At the r2SCAN+rVV10 level, monoclinic NaSbS2 in C2/c shows a theoretical bandgap energy of 1.02 eV. In the lab, it shows an optical gap of 1.73 eV (at room temperature, by diffuse reflectance, on a powder).

According to DFT (r2SCAN), BaGaSiH in P6_3mc has a theoretical bandgap energy of 0.36 eV.

At the hybrid DFT (HSE06) level, LiInTiO4 in Imma shows a theoretical bandgap energy of 4.23 eV.

According to DFT (PBEsol), Sc2Ti2B5C in P-3m1 has a theoretical bandgap energy of 0.00 eV.

At the hybrid DFT (HSE06) level, Ba2Zr5O9 in P4/mmm shows a theoretical bandgap energy of 0.00 eV.

According to DFT (PBE), V5B4S4 in P2/m has a theoretical bandgap energy of 0.00 eV.

At the hybrid DFT (HSE06) level, AlIrS3 in Pna2_1 shows a theoretical bandgap energy of 2.35 eV.

At the r2SCAN+rVV10 level, α-CoI2 shows a theoretical bandgap energy of 1.01 eV.

At the DFT (r2SCAN) level, TaBe2C2 in P-3m1 (no spin) shows a theoretical bandgap energy of 0.00 eV.

According to hybrid DFT (HSE06), K5Na3O4 in Amm2 has a theoretical bandgap energy of 3.00 eV.

At the GW (G₀W₀@r2SCAN) level, LiSrBi in P6_3/mmc (start: r²SCAN) shows a theoretical bandgap energy of 1.60 eV.

According to hybrid DFT (HSE06), TlLuWO6 in Pc has a theoretical bandgap energy of 2.67 eV.

At the DFT (r2SCAN) level, PuC in I4/mmm shows a theoretical bandgap energy of 0.00 eV. As measured, PuC (cubic, Fm-3m) has a band gap of 0 eV (metallic, no gap).

According to DFT (r2SCAN), RbSrBi in P4/nmm has a theoretical bandgap energy of 1.08 eV.

According to DFT (r2SCAN), Sr2LaRuO6 in P2_1 has a theoretical bandgap energy of 1.50 eV.

According to DD-r2SCANH with spin-orbit coupling, K2PtP2 in Cmcm has a theoretical bandgap energy of 1.27 eV.

At the GW (G₀W₀@r2SCAN) level, Ba2LuTaO6 in Fm-3m shows a theoretical bandgap energy of 5.53 eV.

According to DFT (r2SCAN), SrAlF5 in Pnma has a theoretical bandgap energy of 7.87 eV.

According to DD-r2SCANH with spin-orbit coupling, Tl2ZnBr4 in Ibam has a theoretical bandgap energy of 4.40 eV.

According to hybrid DFT (HSE06), Rb2LiFeF6 in P4/mmm has a theoretical bandgap energy of 3.58 eV.

According to r2SCAN+D4, Si2I5 in P-1 has a theoretical bandgap energy of 2.72 eV.

At the r2SCAN+rVV10 level, Cs2NiFeO4 in Cmc21 shows a theoretical bandgap energy of 0.82 eV.

According to hybrid DFT (HSE06), K2PdBr4 in P4/mmm has a theoretical bandgap energy of 2.49 eV. In experiments on it, the optical gap is 1.82 eV (single crystal, 8 K, optical absorption).

According to hybrid DFT (HSE06), NaBaAs in P6_3/mmc has a theoretical bandgap energy of 1.17 eV.

According to DFT (r2SCAN), LiLaTe2 in R-3m has a theoretical bandgap energy of 1.51 eV.

According to r2SCAN+rVV10, CsClO4·H2O in P21 has a theoretical bandgap energy of 6.29 eV.

According to DD-r2SCANH with spin-orbit coupling, NaLaS2 in P6_3mc has a theoretical bandgap energy of 4.18 eV.

According to r2SCAN+U+rVV10, CoMoCl5 in Cmme has a theoretical bandgap energy of 3.53 eV.

According to hybrid DFT (HSE06), AgPbO2Cl in Cmcm has a theoretical bandgap energy of 1.72 eV.

At the hybrid DFT (HSE06) level, TlAl3Te5 in P2_1 shows a theoretical bandgap energy of 1.61 eV.

At the DFT (r2SCAN) level, KPtP in P2_13 shows a theoretical bandgap energy of 0.00 eV.

At the hybrid DFT (HSE06) level, LaPTe in Cmmm shows a theoretical bandgap energy of 0.00 eV.